Simulation summary

Within AM05, Ta₂NbVC₄ in No. 187 (superlattice with 1/1 periodicity) is found to have a magnetic moment of 0.00 Bohr magnetons per atom.
HfVO₄ in No. 65 (superlattice with 1/1 periodicity) was studied in DFT-PBE, where its magnetic moment equals 0.17 Bohr magnetons per atom.
Within revTPSS, PdRuFe₄ in No. 65 (superlattice with 1/1 periodicity) is found to have a magnetic moment of 1.93 Bohr magnetons per atom.
WMoCo₆ in No. 187 was studied in DFT-r2SCAN, where its magnetic moment equals 0.48 Bohr magnetons per atom.
Within DFT-r2SCAN, TiGaAl₂Sb₄ in No. 115 is found to have a magnetic moment of 0.12 Bohr magnetons per atom.
Within DFT (LDA), a nanosheet of Cr₂S₂Se (bilayer, 0° twist, S atop S) is found to have a magnetic moment of 0.80 Bohr magnetons per atom.
Within DFT (LDA), a nanosheet of NiClBr (bilayer, one layer rotated by 180°, Cl directly above Br) is found to have a magnetic moment of 0.67 Bohr magnetons per atom.
A nanosheet of FeBr₂ was studied in rev-vdW-DF2, where its magnetic moment equals 1.33 Bohr magnetons per atom.
GdPtBi in No. 216 was studied in DFT-r2SCAN, where its magnetic moment equals 2.34 Bohr magnetons per atom. As measured, it has a saturation moment per atom of 2.167 μB (single crystal, in a saturating field, 1.4 K, high-field magnetisation).
TiWCo₄Al₂ in No. 123 (superlattice with 2/2 periodicity) was studied in PW91, where its magnetic moment equals 0.48 Bohr magnetons per atom.
Within DFT-PBE, MnFePtNi in No. 99 is found to have a magnetic moment of 1.80 Bohr magnetons per atom.
ZrTiCl2F2 in P-6m2 (1 + 1 superlattice) was studied in SCAN (remark: doubtful), where its magnetic moment equals 0.44 Bohr magnetons per atom.
CeCuSn in P63/mmc was studied in DFT-PBEsol, where its magnetic moment equals 0.31 Bohr magnetons per atom. Measurements on CeCuSn (P63/mmc) find a saturation moment per atom of 0.3333 μB (in a saturating field, 5 K, VSM magnetisation at 80 kOe).
VSe₂ in No. 164 was studied in PBE+D3(BJ) (remark: not the ground state), where its magnetic moment equals 0.15 Bohr magnetons per atom.
Within rVV10, TiGaAl₂As₄ in No. 115 is found to have a magnetic moment of 0.12 Bohr magnetons per atom.
Within DFT-PBE, Co₂AgPd in No. 187 (superlattice with 2/2 periodicity) is found to have a magnetic moment of 0.99 Bohr magnetons per atom.
CoNiCu in No. 44 was studied in DFT (LDA), where its magnetic moment equals 0.72 Bohr magnetons per atom.
FeCo2 in P-6m2 was studied in DFT (LDA), where its magnetic moment equals 1.70 Bohr magnetons per atom.
Within PBE+D3(BJ), MoVS₂TeSe in No. 156 (superlattice with 1/1 periodicity) is found to have a magnetic moment of 0.11 Bohr magnetons per atom.
A nanosheet of VTeSe was studied in PBE+D3(BJ), where its magnetic moment equals 0.33 Bohr magnetons per atom.
Within LAK, MnFeS₂O₈ in No. 12 (superlattice with 1/1 periodicity) is found to have a magnetic moment of 0.75 Bohr magnetons per atom.
Within r2SCAN+rVV10, a nanosheet of CoO₂ (2L, parallel, top-layer O over bottom-layer Co) is found to have a magnetic moment of 0.33 Bohr magnetons per atom.
Mn₆ZnHgCN in No. 99 (superlattice with 1/1 periodicity) was studied in DFT-PBE (remark: doubtful), where its magnetic moment equals 1.51 Bohr magnetons per atom.
Within DFT (LDA), Fe2PdPtNi4 in Pmm2 (1 + 1 superlattice) is found to have a magnetic moment of 1.16 Bohr magnetons per atom.
Within DFT-r2SCAN, MnCoRu₂O₆ in No. 146 (superlattice with 1/1 periodicity) (remark: not the ground state) is found to have a magnetic moment of 0.80 Bohr magnetons per atom.
FeWSi₂ in No. 38 was studied in RPBE, where its magnetic moment equals 0.25 Bohr magnetons per atom.
Within DFT-PBEsol, Mn₂CuCoSnGe in No. 187 (superlattice with 1/1 periodicity) is found to have a magnetic moment of 1.06 Bohr magnetons per atom.
Within r2SCAN+rVV10, Co₆NiPd in No. 31 (superlattice with 2/2 periodicity) is found to have a magnetic moment of 1.49 Bohr magnetons per atom.
Mg₂ZnCuO₄ in No. 187 (superlattice with 2/2 periodicity) was studied in DFT-PBEsol, where its magnetic moment equals 0.01 Bohr magnetons per atom.
CrFeN2 in P3m1 was studied in DFT (LDA), where its magnetic moment equals 0.37 Bohr magnetons per atom.
Co₃Ag in No. 194 was studied in DFT-PBEsol, where its magnetic moment equals 1.32 Bohr magnetons per atom.
fcc Ni was studied in RPBE, where its magnetic moment equals 0.64 Bohr magnetons per atom. Measurements on it find a saturation moment per atom of 0.6 μB (fcc).